## SrAl2GeO6 (C2/m)
r2SCAN results
modulus of elasticity in shear: 69 GPa
Young modulus: 175 GPa

## Sc4P3 (R-3m)
r2SCAN results
B0: 76 GPa

## MgSeO4 (magnesium selenate) (Cmcm)
HSE06 results
theoretical lowest direct bandgap: 5.18 eV
volumetric mass density: 3.88 g cm⁻³

## Sr3YO4 (I4/mmm)
r2SCAN results
volume: 16.1 Å^3/atom

## Fe2CoAs2P4 (Pbca)
r2SCAN results
modulus of elasticity in shear: 143 GPa
Young modulus: 334 GPa

## CuBS2 (Pna2_1), wavelength: 355, thickness: 2000, diameter: 80, bias: 5, gap: HSE06, bands: semilocal
a photodiode's simulation (drift-diffusion, with HSE06's gap and AMSET on r2SCAN's bands) results
quantum efficiency η at λ = 355 nm: 0.00 %
bandwidth-efficiency product: 0.00 GHz

## YCu6Si2 (P4/mmm)
r2SCAN results
enthalpy of formation: -0.31 eV atom⁻¹

## CdTe (cadmium telluride) (P4_2/mnm)
r2SCAN+rVV10 results
volume: 36.4 Å^3/atom
expt.: CdTe (F-43m): volume = 34.01 Å³/atom (diffraction)

## Co2Ni2ZnSi5 (P-3m1), spin-orbit: if heavy
anisotropic Eliashberg theory in r2SCAN results
anisotropic Migdal–Eliashberg critical temperature Tc (r²SCAN, SOC-corrected where applicable): 0.0 K

## Nb4C3N (Pm-3m)
PBEsol results
logarithmic average phonon frequency ω_log: 19.9 meV
intrinsic London penetration depth: 38 nm
ξ_clean: 22 nm
superconducting gap variation over the Fermi surface: 44 %
twice the first moment of the Eliashberg function α²F(ω): 1337 meV²

## PbSi2O6 (P-31m)
r2SCAN results
modulus of elasticity in shear: 128 GPa
Young modulus: 320 GPa

## MgZn2O3 (Cmc21)
HSE06 results
enthalpy of formation: -1.94 eV atom⁻¹

## PtSn3O8 (Cmmm), temperature: 300, mass of: O, mass: 32.3
Boltzmann equation in r2SCAN, with O's mass set to 32.3 results
average lattice thermal conductivity at 300 K (BTE, r2SCAN) with the atomic mass of one element changed: 28.39 W m-1 K-1
largest eigenvalue of κ_lat (r2SCAN, phonon BTE, T = 300 K, one element's mass altered): 38.18 W m-1 K-1
smallest principal component of the lattice thermal conductivity tensor at 300 K from the Boltzmann transport equation with r²SCAN and a modified mass for one element: 23.09 W m-1 K-1
r2SCAN-BTE phonon thermal conductivity anisotropy factor (highest/lowest direction) at 300 K after changing the atomic mass of one element: 1.65
κ_lat (avg., isotopically pure, 300 K, r2SCAN-BTE, mass of one element modified): 29.01 W m-1 K-1
mean fractional linewidth ⟨Γ/ω⟩ at T = 300 K from the phonon BTE (r2SCAN, one element assigned a different mass): 0.67 %

## LaBeSi (P6_3/mmc), (11-24) face
r2SCAN results
work function Φ: 3.25 eV

## KVO2 (C2/m), temperature: 300
Boltzmann equation in the hybrid HSE06 results
remark: without scattering by spins
HSE06-BTE ⟨κl⟩ at 300 K: 8.55 W m-1 K-1
phonon thermal conductivity κph at 300 K in the direction of poorest heat conduction, calculated with HSE06: 6.75 W m-1 K-1
κL,max/κL,min (HSE06, 300 K): 1.5

## Ag4Mn3O8 (R32)
r2SCAN+U results
B0: 121 GPa

## LuInN2 (R-3m)
r2SCAN+rVV10 results
volumetric mass density: 10.20 g cm⁻³
energy above the convex hull of competing phases: 77 meV per atom
atomisation energy per atom: 5.25 eV atom⁻¹

## Ti3NbB3O13 (R3)
r2SCAN results
hydrostatic charge constant (dh): 6.4 pC/N
minimum principal piezoelectric strain coefficient for a field along the polar axis: 0.5 pC/N
maximum shear piezoelectric coefficient: 4.0 pC/N
highest piezoelectric coupling k² for thickness-shear vibration: 0.6 %

## AuAs2Te2 (R-3m)
r2SCAN+rVV10 results
volume: 23.5 Å^3/atom

## HgMo2Te4 (R-3m)
r2SCAN+rVV10 results
volume: 26.3 Å^3/atom

## La6PoO12 (R-3)
HSE06 results
theoretical E_gap: 2.66 eV

## Cs2AgIn3Te6 (C2/c)
r2SCAN results
theoretical E_gap: 1.50 eV

## VPd3 (P63/mmc), (20-21) surface
r2SCAN results
surface formation energy: 1.79 J m-2

## MgSiXe4F14 (I4)
r2SCAN results
r2SCAN-calculated ε_inf: 2.37

## Cs2Hf6O13 (C2/m)
r2SCAN results
volumetric mass density: 7.66 g cm⁻³
energy above the convex hull of competing phases: 5 meV per atom
atomisation energy per atom: 7.12 eV atom⁻¹

## CuInHfSe3 (Cmcm), (010) face
r2SCAN+rVV10 results
valence band maximum below the vacuum level: 4.34 eV

## PdS2 (Pnnm)
r2SCAN results
volumetric mass density: 4.66 g cm⁻³
energy above the convex hull of competing phases: 62 meV per atom
atomisation energy per atom: 3.62 eV atom⁻¹
expt.: PdS2 (Pbca): density = 4.75 g/cm³

## Na16Ga4GeTe12 (I23)
r2SCAN results
modulus of elasticity in shear: 8 GPa
Young modulus: 21 GPa

## Sc4SnSb3 (Pm-3m)
r2SCAN results
enthalpy of formation: -0.94 eV atom⁻¹

## Ti3Al7C2 (P-3m1)
phonons alone in r2SCAN, at 300 K results
electron mean free path λ at 300 K (r2SCAN): 9.5 nm

## Os4Ge3Si (R3)
r2SCAN results
volume: 14.4 Å^3/atom

## WO3 (tungsten trioxide) (R3c)
r2SCAN results
volumetric mass density: 7.13 g cm⁻³
energy above the convex hull of competing phases: 10 meV per atom
atomisation energy per atom: 6.43 eV atom⁻¹
expt.: WO3 (P21/c): density = 7.16 g/cm³, cohesive energy = 2439.8 kJ/mol, or 6.3217 eV per atom (standard enthalpy of atomisation at 298 K)